First-principles data

* La$_2$Zn$_{17}$ (space group R$\bar{3}$m, rhombohedral), calcium atom occupying a lanthanum lattice site (Ca$_{\mathrm{La}}$), 1 in 4: PBEsol mean density of states in a window of roughly ±0.4 eV centred on E$_F$ 0.281 states/eV per atom
* RuIr (space group R$\bar{3}$m, rhombohedral), (11$\bar{2}$0) slab, 8.0 Å film: PBE (remark: doubtful: it includes the strain energy of another functional's geometry) surface energy per unit area 2.92 J/m^2
* HfVO4 (space group Pmn21), neutral Hf-on-V antisite, 24-atom cell: r2SCAN total spin moment m$_s$ of the cell 2.999 μB, max. atomic spin moment m$_s$ 1.027 μB
* In3PAsSb (space group Imm2), (010) surface, 4.4 Å film: r2SCAN VBM depth below vacuum 4.97 eV
* B$_3$N$_2$P (space group P3m1, trigonal), silicon atom occupying a phosphorus lattice site (Si$_{\mathrm{P}}$), 1 in 4: LDA mean density of states in a window of roughly ±0.4 eV centred on E$_F$ 0.067 states/eV per atom
* BiSbSe$_2$Te (space group R$\bar{3}$m, rhombohedral): SevenNet-l3i5+D3(BJ) (machine-learned potential) B$_0$ 32 GPa; vs experimental value: BiSbSe2Te (alloy, R-3m): bulk modulus = 46.5 GPa (high-pressure X-ray diffraction)
* ordered GaSb$_{0.125}$As$_{0.875}$ (space group Fmm2, orthorhombic), close pair: RPBE (remark: doubtful: it includes the strain energy of another functional's geometry) pair interaction energy (negative = attractive) -0.049 eV
* Sc$_3$C$_2$F (space group P$\bar{3}$m1, trigonal), neutral scandium vacancy (V$_{\mathrm{Sc}}$) (6-fold site), 24-atom cell: r2SCAN total spin moment m$_s$ of the cell 3 μB, max. atomic spin moment m$_s$ 0.354 μB
* 4Hc-TaSe$_2$, chlorine atom occupying a selenium lattice site (Cl$_{\mathrm{Se}}$) (site 2 of 4), 1 in 24: PET-OMAD-S (machine-learned potential) (remark: doubtful: it includes the strain energy of another functional's geometry) substitution energy -0.76 eV
* Pb$_3$ZrTi$_2$O$_9$ (space group Pmm2, orthorhombic), neutral zirconium on the lead site (Zr$_{\mathrm{Pb}}$) (site 1 of 2), 30-atom cell: r2SCAN total spin moment m$_s$ of the cell 0.001 μB, max. atomic spin moment m$_s$ 0.420 μB
* Sn$_3$S$_2$Se$_4$ (space group P3m1, trigonal): SevenNet-l3i5+D3(BJ) (machine-learned potential) B$_0$ 30 GPa
* ZrPtSn (space group F$\bar{4}$3m, cubic), (1 1 0) slab, 13.6 Å film: PBE calculated VBM–CBM gap 0.00 eV
* Rb$_2$KTaO$_8$ (space group I$\bar{4}$2m, tetragonal), neutral rubidium vacancy (V$_{\mathrm{Rb}}$), 24-atom cell, from the pure elements: MACE-MPA-0+D3(BJ) (machine-learned potential) defect formation energy 3.85 eV
* ScGaGeSiO$_7$ (space group P1, triclinic): PBEsol atomic volume 11.3 A^3/atom
* Mo$_2$WTe$_6$, isolated sheet: PBEsol VBM depth below vacuum 4.88 eV
* Ge4P2BrCl, sheet: r2SCAN calculated largest energy gap near the Fermi level 1.352 eV, calculated ε(lowest unoccupied) − ε(highest occupied) 1.352 eV
* ordered Sc$_{0.5}$In$_{0.5}$N (space group P4/mmm, tetragonal), silicon atom occupying an indium lattice site (Si$_{\mathrm{In}}$), 1 in 8: PBEsol calculated ε(lowest unoccupied) − ε(highest occupied) 0.000 eV
* Ta$_2$Co (space group I4/mcm, tetragonal), (1 0 1) slab, 5.8 Å film: PBE average nearest-neighbor distance 2.521 Å, extent of the slab's atomic coordinates along the surface normal 4.209 Å, closest atom–atom distance 2.458 Å
* BeZrB (space group P$\bar{6}$m2, hexagonal), (11$\bar{2}$0) slab, 5.1 Å film: PBEsol surface energy per unit area 3.18 J/m^2
* ordered Al$_{0.5}$Ga$_{0.5}$N (space group Cm, monoclinic): PET-OMAD-S (machine-learned potential) B$_0$ 189 GPa
* ScInAl2N4 (space group Imma), (110) surface, 10.8 Å film: PBEsol calculated lowest direct bandgap 1.518 eV
* Mg$_7$La (space group P4/mmm, tetragonal), neutral magnesium vacancy (V$_{\mathrm{Mg}}$) (site 2 of 4), under +2% of biaxial strain in the (001) plane, 64-atom cell: PBE mean density of states in a window of roughly ±0.4 eV centred on E$_F$ 0.564 states/eV per atom
* Mg3ICl5 (space group P31m), sheet, 2 layers: LDA electron affinity 2.51 eV
* ordered MoS$_{1.5}$Te$_{0.5}$ (space group Cm, monoclinic), isolated sheet, 1 layer: PBE+D3(BJ) formation energy per atom -0.70 eV per atom